Calculated properties

1. BeCd₃S₂Se₂ [P3m1], +0.5% biaxial strain in the (11-20) plane: DFT-PBE calculated direct band gap 0.897 eV
2. W [Fm-3m]: DFT-r2SCAN (remark: doubtful: the cell is unstable against strain in DFT) elastic tensor component C11 22.64 GPa, elastic tensor component C12 457.5 GPa, elastic tensor component C44 -206.4 GPa
3. V₂W₃N₅ [P6̄m2], +1.2% uniaxial strain along [0001]: DFT-PBE average strain perpendicular to the loading direction -0.264 %
4. CdSnO₃ [R32], +1.6% biaxial strain in the (11-20) plane: DFT-r2SCAN calculated VBM–CBM gap 1.01 eV [measured: unstrained CdSnO3 (Pnma): band gap 3.0 eV (powder)]
5. ordered PbS₀.₅Se₀.₅ [R3̄m]: DFT-HSE06 calculated VBM–CBM gap 0.89 eV [measured: PbS0.5Se0.5 (alloy, Fm-3m): band gap 0.33 eV (300 K)]
6. Si2N2O [Cmc21], +2.4% uniaxial strain along [100], other dimensions held: DFT (LDA) electron band mass 0.48 m_e
7. Ti₂W₃Cu [C2]: PET-OMAD-S (machine-learned potential) atomic volume 15.3 Å³ per atom
8. LaAgPb₅ [P4/mmm], +1.5% biaxial strain in the (001) plane: DFT-PBEsol (001) out-of-plane strain -2.022 %
9. In₄GeO₈ [C2/m]: DFT-r2SCAN electron band mass 0.23 m_e
10. Ni [Fm3̄m]: DFT-PBE bulk modulus B_0 195 GPa [measured: bulk modulus 177.3 GPa (fcc)]
11. Ba10InAl10Sn [Pmm2]: MACE-MPA-0 (machine-learned potential) bulk modulus B_0 30 GPa
12. GeBiSbS₄, ultrathin sheet, +2% biaxial strain in its plane: DFT (LDA) calculated direct band gap 0.979 eV
13. wurtzite ZnSe [P6₃mc], +1% biaxial strain in the (0001) plane: PBE+rVV10L (remark: doubtful: it includes the strain energy of another functional's geometry) strain-induced change in total energy -3.217 meV/atom
14. InS, ultrathin sheet: TPSS electron band mass 0.26 m_e
15. rock salt NaF: DFT (LDA) atomic volume 11.4 Å³ per atom [measured: volume 12.44 Å³/atom (303 K, diffraction)]
16. Cs₃ClBr₂ [P6̄m2]: DFT (LDA) electron band mass 0.36 m_e